Computed values

Task: estimate the r2SCAN+U result for NiMoO4 (space group I41md).
Answer: average volume per atom 10.8 A^3/atom

Task: estimate the r2SCAN+U+rVV10 result for MnCsBrCl$_{3}$ (space group Cmcm, #63) (remark: the magnetic order is undecided).
Answer: magnetization M 0.67 Bohr magnetons per atom

Q: What does HSE06 give for MoSBr (space group F-43m)?
A: The calculated E$_{gap}$ is 1.84 eV.

Task: estimate the PBE result for ordered K$_{0.5}$Na$_{0.5}$VO$_{3}$ (space group C2/c, #15).
Answer: ΔH$_{f}$ -2.36 eV atom⁻¹

Task: estimate the HSE06+D3 result for PtPdI$_{4}$ (space group R$\bar{3}$, #148).
Answer: magnetization M 0.00 Bohr magnetons per atom

Task: estimate the r2SCAN result for CuRb$_{2}$Sb (space group Cmcm, #63) (temperature: 300, doping: 18).
Answer: calculated CBM − VBM energy difference with spin-orbit interaction (negative for overlap) 1.79 eV

Task: estimate the r2SCAN+rVV10 result for MnS2 (space group R-3m).
Answer: ΔH$_{f}$ -0.78 eV atom⁻¹
In experiments on MnS2 (Pa-3), the formation enthalpy is -210 kJ/mol (298 K, thermochemical tables).

Task: estimate the r2SCAN+U+rVV10 result for PdFeCl$_{6}$ (space group C2, #5).
Answer: average volume per atom 27.9 A^3/atom

Task: estimate the r2SCAN result for MgScTe2 (space group R3m).
Answer: density 5.16 g/cm3, crystal binding energy relative to isolated atoms 3.66 eV atom⁻¹ and DOS at the Fermi level 0.18 per eV per atom

Task: estimate the r2SCAN+rVV10 result for AuCsF$_{4}$ (space group I4/mcm, #140).
Answer: average volume per atom 20.4 A^3/atom

Task: estimate the an optimally tuned hybrid result for NaSi2O4(OH)·H2O (space group Fdd2).
Answer: calculated E$_{gap}$ 9.26 eV

Q: What does PBE give for Pt$_{2}$Sm$_{2}$Sb (space group P4/mbm, #127) (remark: 4f moments left out)?
A: The magnetization M is 0.00 Bohr magnetons per atom.